Computed values

Q: What does r2SCAN+D3(BJ) give for SbAsTe3 (Cm)?
A: The volume is 31.4 Å³ per atom.

Q: What does PBEsol give for Rb2Pt (Fm-3m) (remark: doubtful: two programs disagree under PBEsol)?
A: The volume is 38.8 Å³ per atom.

Q: What does PBEsol give for Cu2TlAlOSe3 (P1)?
A: The volume is 20.0 Å³ per atom.

Q: What does LDA give for ZnAsP (C2)?
A: The volume is 18.9 Å³ per atom.

Task: estimate the r2SCAN result for NiZrO3 (R-3) (+0.5% equibiaxial strain in (10-10)).
Answer: volume 11.4 Å³ per atom

Task: estimate the LDA result for Sr3MgO (Pm-3m).
Answer: volume 27.4 Å³ per atom

Task: estimate the MACE-MPA-0 (machine-learned potential) result for MnPt7 (Fm-3m) (remark: not the ground state).
Answer: volume 15.5 Å³ per atom

Task: estimate the AFQMC result for cubic perovskite SrGeO3 (pressurized to 10 GPa).
Answer: volume 10.5 Å³ per atom
Experiment gives SrGeO3 (C2/c) at ambient pressure a volume of 15.91 Å³/atom (293 K, diffraction).

Task: estimate the PBEsol result for Al6NP4As (P3m1).
Answer: volume 19.1 Å³ per atom

Q: What does HSE06 give for Fe2CrCSn (P4/mmm) (uniaxially strained by -3% along [001]) (remark: doubtful)?
A: The volume is 13.9 Å³ per atom.

Q: What does r2SCAN give for CuScAl4O8 (R3m)?
A: The volume is 9.8 Å³ per atom.

Q: What does LDA give for TiNb4 (R-3m)?
A: The volume is 17.1 Å³ per atom.